CdZnSSe (Pmm2, no. 25), +1.6% [001] uniaxial strain, lateral dimensions fixed / PET-MAD-S 1.6 (machine-learned potential) (remark: without LO-TO splitting) / top optical phonon: 270 cm⁻¹
Al4P3N (P-43m, no. 215) / r²SCAN / theoretical band gap: 0.9 eV
YF3 (Pm-3m) / GGA-PBEsol / shear modulus (Hill average): 30.13 GPa / Young's modulus (Hill average): 80.03 GPa / elastic constant C11: 207.7 GPa / elastic constant C12: 12.44 GPa / elastic constant C44: 9.81 GPa
Ga2S3 (Imm2, no. 44), at 6 GPa / GW (G0W0@PBE) / theoretical band gap: 2.6 eV [observed: Ga2S3 (α) at ambient pressure: band gap 3.42 eV (77 K, transmission and reflectivity)]
In2Ga2SSe3 (P3m1), +2% biaxial strain in the (0001) plane / PBE+D3(BJ) / energy relative to the unstrained cell: 5.421 meV/atom / mean in-plane stress, positive in tension: 1.666 GPa
Au2O3 (Fdd2) / GGA-PBEsol / energy of formation: -0.1 eV per atom [observed: formation enthalpy -12.98 kJ/mol (298 K)]
O2-LiCoO2 (P63mc) / MACE-MPA-0 (machine-learned potential) / energy relative to the R-3m structure: 11.74 meV/atom
NbWS4, 2D slab, uniaxial strain εyy = +1%, y in-plane and ⊥ shortest lattice vector / GGA-PBEsol / work function: 6.0 eV
RuRh (Pm-3m, no. 221) / GGA-PBE (remark: doubtful) / net moment: 0.6 μB per atom
LiPdSn2 (Fm-3m, no. 225) / GGA-PBEsol / lowest optical phonon at the zone centre (negative if imaginary): 77.34 cm⁻¹
InB2N3, 2D slab, uniaxial strain εyy = +0.75%, y in-plane and ⊥ shortest lattice vector / DFT-LDA / ionization potential: 5.5 eV
W7Mo (C2/m), +1.2% biaxial strain in the (001) plane / EAM (force field) / volume: 16 Å³ per atom
wurtzite AlP (P63mc) / DFT-LDA / bulk modulus: 90 GPa [observed: AlP (F-43m): bulk modulus 95 GPa]
tetragonal rutile SnO2 / GGA-PBE (remark: doubtful) / elastic constant C12: 141.7 GPa [observed: C12 177 GPa (single crystal, ultrasonic pulse superposition)]
HgZnSeTe (R3m, no. 160) / PET-OMAD-S+D3(BJ) (machine-learned potential) / lowest optical phonon at the zone centre (negative if imaginary): 24.89 cm⁻¹
Nb3W3Co6Ag (Cm, no. 8) / r²SCAN / volume: 14 Å³ per atom